Task: estimate the optB88-vdW result for ZnSiO₃ (Ibam) (-1.5% biaxial strain in the (001) plane).
Answer: theoretical band gap Eg 3.53 eV

Q: What does DFT (PBEsol) give for Sn₂Si₆C₇Ge (P3m1) (-1% biaxial strain in the (0001) plane)?
A: The perpendicular strain ε⊥ along the (0001) normal is 3.119 %.

Task: estimate the HSE06+D3(BJ) result for Pb₄Te₃Se (P4̄3m).
Answer: theoretical direct band gap 1.078 eV

Q: What does PBE+D3(BJ) give for Ga5Al3Se6S2 (P3m1) (+2% biaxial strain in the (0001) plane)?
A: The harmonic average of the effective mass of holes over crystal directions is 0.285 mₑ, the strain-induced change in total energy is 6.179 meV atom⁻¹ and the mean in-plane stress (negative in compression) is 2.169 GPa.

Task: estimate the DFT (PBE) result for YGa₂AlN₄ (yttrium gallium aluminum nitride) (Pm).
Answer: average Y-site bond length (4 nearest neighbors) 2.208 Å

Task: estimate the DFT (PBE) result for AuSb₂ (gold antimonide) (Fm3̄m).
Answer: elastic stiffness c11 86.08 GPa, elastic stiffness c12 62.09 GPa and elastic stiffness c44 -3.08 GPa

Task: estimate the PBE+D3 result for Li₂N₂S₃O₃ (C2) (+1% uniaxial strain along [100]).
Answer: strain-induced change in total energy 0.231 meV atom⁻¹ and stress along the uniaxial loading direction (positive for tension) 0.501 GPa

Task: estimate the MACE-MPA-0 (machine-learned potential) result for the Ti-Ru-Ni compound Ti₄Ru₅Ni (P4/mmm).
Answer: elastic stiffness c44 88.03 GPa, Hill-averaged Poisson ratio 0.316, longitudinal acoustic velocity (polycrystalline average) 6.219 km/s, transverse elastic wave velocity in the polycrystal 3.229 km/s and elastic Debye temperature θD 444.2 K

Q: What does optB88-vdW give for ZrSSe (P21/m)?
A: The theoretical band gap Eg is 0.57 eV.
Experiment gives ZrSSe (alloy, P-3m1) a band gap of 1.32 eV (optical absorption).

Task: estimate the DFT (PBEsol) result for a 2D sheet of PbPS₃ (+4% biaxial strain in its plane).
Answer: ionization potential 6.18 eV

Q: What does DFT (PBE) give for Cd₄SSeTe₂ (Pmm2) (remark: doubtful)?
A: The electronic density of states near the Fermi level (within about 0.2 eV) is 0.230 states/eV per atom.

Task: estimate the PET-OMat-S (machine-learned potential) result for La₂WS₆ (lanthanum tungsten sulfide) (R3̄) (at 1.5 GPa).
Answer: V/N 21.8 Å³ per atom

Task: estimate the DFT (PBEsol) result for the Lu-Rh-In-Bi compound LuRh₂InBi (I4mm).
Answer: formation energy from the elements -0.27 eV per atom

Task: estimate the PET-OMAD-S (machine-learned potential) result for TaNb₂P₃ (tantalum niobium phosphide) (C2).
Answer: G_Hill 98.48 GPa, Young's modulus E in the Hill approximation 250.9 GPa and relative energy vs. Cc ordering -0.238 meV atom⁻¹

Q: What does PBE+D3(BJ) give for P4S3Se3 (Cm) (-1.2% biaxial strain in the (001) plane)?
A: The V/N is 19.5 Å³ per atom.

Task: estimate the PET-MAD-S 1.6 (machine-learned potential) result for Zr₃Ti₃C₂N₄ (Cm) (+1% uniaxial strain along [010]).
Answer: V/N 11.2 Å³ per atom